Calculations on hexagonal close-packed aluminum with GGA-PBEsol yield a V/N of 16.3 Å³ per atom. In the lab, Al (Fm-3m) shows a volume of 16.41 Å³/atom (diffraction).